Simulation summary

Q: What does DFT (r2SCAN) give for Ir1 Pt1 W2 (space group #65)?
A: The bulk resistivity at room temperature is 16.2 μΩ-cm.

Task: estimate the DFT-PBEsol result for Cd5 Mg1 (space group #189).
Answer: bulk resistivity at room temperature 11.0 μΩ-cm

Q: What does DFT-PBEsol give for Hf<sub>2</sub>SnN MAX phase (space group #194)?
A: The bulk resistivity at room temperature is 15.2 μΩ-cm.

Task: estimate the DFT-PBEsol result for Au1 Ba1 Cd2 Zn1 (space group #107).
Answer: bulk resistivity at room temperature 25.2 μΩ-cm

Q: What does DFT-PBEsol give for Pd1 Si1 Y2 (space group #38)?
A: The bulk resistivity at room temperature is 53.1 μΩ-cm.

Task: estimate the DFT (r2SCAN) result for W2IrCu (space group Cmmm).
Answer: bulk resistivity at room temperature 16.5 μΩ-cm

Task: estimate the DFT-PBEsol result for C5 Ta6 (space group #12).
Answer: bulk resistivity at room temperature 30.0 μΩ-cm

Q: What does DFT (r2SCAN) give for NiAs-type PdTe (+1.2% (10-10) biaxial strain)?
A: The bulk resistivity at room temperature is 30.3 μΩ-cm.
In the lab, unstrained PdTe (NiAs-type hexagonal, P63/mmc) shows a resistivity of 61.7 μΩ cm (single crystal, 300 K, four-probe resistivity).

Q: What does DFT (r2SCAN) give for Au1 La1 Si2 (space group #166)?
A: The bulk resistivity at room temperature is 46.2 μΩ-cm.

Task: estimate the DFT (r2SCAN) result for Ga1 In1 Sc1 Y1 (space group #99) (keeping the LaYInGa lattice).
Answer: bulk resistivity at room temperature 57.5 μΩ-cm

Q: What does DFT-PBEsol give for Cu2 Ge1 La1 Si1 (space group #107)?
A: The bulk resistivity at room temperature is 13.3 μΩ-cm.

Task: estimate the DFT (r2SCAN) result for In1 O1 Sr3 (space group #221) (+2% (001) biaxial strain).
Answer: bulk resistivity at room temperature 61.5 μΩ-cm

Task: estimate the DFT-PBEsol result for Hf1 Y3 Zn4 (space group #123).
Answer: bulk resistivity at room temperature 90.9 μΩ-cm

Q: What does DFT (r2SCAN) give for Y3AgAl3Ge2 (space group P-62m)?
A: The bulk resistivity at room temperature is 55.3 μΩ-cm.

Task: estimate the DFT-PBEsol result for Mo3 Ta1 (space group #63).
Answer: bulk resistivity at room temperature 4.6 μΩ-cm

Q: What does DFT-PBEsol give for Au2 Ru1 Zr1 (space group #123)?
A: The bulk resistivity at room temperature is 14.5 μΩ-cm.